Simulation summary

GeSb₂SeTe₃ (R3m, #160) by rev-vdW-DF2 => cell volume per atom 29.9 Å^3/atom
rock-salt TiC (Fm-3m) by PBEsol => cell volume per atom 9.9 Å^3/atom [experimental value: volume 10.13 Å³/atom (diffraction)]
Pb₅Sb (R32, #155) by SevenNet-l3i5 (machine-learned potential) => cell volume per atom 31.3 Å^3/atom
B1 scandium monosulfide by CHGNet 0.3.0 (machine-learned potential) => cell volume per atom 17.8 Å^3/atom [experimental value: volume 17.23 Å³/atom (diffraction)]